Calculated properties

| Formula | Symmetry | System | Functional | Remark | Calculated smallest direct gap [eV] | experiment |
|---|---|---|---|---|---|---|
| BiSbSe<sub>3</sub> | - | two-dimensional structure | r²SCAN | - | 1.313 | - |
| VLiCs<sub>2</sub>S<sub>4</sub> | Fddd | uniaxially strained by +2.4% along [010], zero transverse strain | PBEsol | - | 1.599 | - |
| Ta<sub>2</sub>O<sub>4</sub>S | C2/m | at 1.5 GPa | mBJ | - | 0.738 | - |
| CsCl-type CsBr | Pm-3m | +2.4% isotropic strain within the (110) plane | GW (G0W0@PBE) | - | 6.769 | unstrained CsBr (CsCl type, Pm-3m): band gap = 7.3 eV (mostly low-temperature values) |
| BaLiP | P-6m2 | - | LDA | - | 0.501 | - |
| zinc blende GaAs | - | uniaxially strained by -4.5% along [111], zero transverse strain | PBE | - | 0.306 | unstrained GaAs (cubic, F-43m): band gap = 1.42 eV (direct) |
| NaSi2N3 | Cmc21 | -2.4% uniaxial strain along [010] | GW (G0W0@PBE) | - | 6.216 | - |
| thiogallate-type Al<sub>2</sub>CdS<sub>4</sub> | - | +2% isotropic strain within the (110) plane | HSE06@PBE | - | 3.839 | Al2CdS4 (I-4): optical gap = 3.94 eV (assuming a direct transition, at 85 K, from optical transmittance and reflectance, on a single crystal) |
| GeSc2SeTe3 | Imm2 | - | PBE | doubtful: the gap is so narrow that the bands may be crossed or inverted | 0.191 | - |
| YTaO4 | P-4m2 | - | GW (G0W0@PBE) | - | 4.202 | YTaO4 (C2/c): optical gap = 5.0 eV (single crystal, absorption edge from Tauc plots of polarized transmittance) |
| SnGe4Si | P21 | - | HSE06 | - | 0.550 | - |
| ZrHf<sub>2</sub>S<sub>3</sub>Se<sub>3</sub> | P3m1 | - | GW (G0W0@PBE) | - | 1.855 | - |
| ordered Ga<sub>0.25</sub>In<sub>0.75</sub>N | P-43m | - | PBE0 | - | 1.687 | - |
| ordered W<sub>0.5</sub>Mo<sub>0.5</sub>Se<sub>0.5</sub>Te<sub>1.5</sub> | P3m1 | - | r2SCAN+rVV10 | - | 0.747 | - |
| Cd<sub>7</sub>S<sub>5</sub>Se<sub>2</sub> | I-4m2 | +2.25% [001]/[110] shear strain | PBEsol | - | 0.754 | - |
| tetragonal InLiO<sub>2</sub> | - | - | HSE06@PBE | - | 3.705 | - |
| 4H-SnSe<sub>2</sub> | - | - | r2SCAN+rVV10 | - | 0.998 | SnSe2 (CdI2 type (C6), P-3m1): smallest direct gap = 1.62 eV (direct transition, optical absorption) |
| ordered W<sub>0.75</sub>Mo<sub>0.25</sub>S<sub>2</sub> | Pmm2 | - | HSE06@PBE | - | 1.960 | W0.75Mo0.25S2 (alloy, P63/mmc): band gap = 2.27 eV (1 layer, 300 K, scanning tunnelling spectroscopy) |
| sinoite (Si<sub>2</sub>N<sub>2</sub>O) | - | -1% isotropic strain within the (001) plane | PBE | - | 5.374 | - |
| SnSe | - | two-dimensional structure, in the GeSe lattice | HSE06 | - | 1.467 | - |
| Hf<sub>3</sub>N<sub>4</sub> | I-43d | - | HSE06@PBE | - | 3.067 | Hf3N4 (cubic (c-Hf3N4), I-43d): band gap = 1.8 eV |
| SnZr<sub>3</sub>Ba<sub>4</sub>O<sub>12</sub> | P4/mmm | - | PBE0@PBE | - | 5.455 | - |
| GeSi<sub>2</sub>O<sub>6</sub> | C222 | - | PBE | - | 4.822 | - |
| ordered Sn<sub>0.25</sub>Ge<sub>0.25</sub>Si<sub>0.5</sub>O<sub>2</sub> | Pm | (010)-plane biaxial strain: +2%, cell clamped out of plane | r²SCAN | - | 2.307 | - |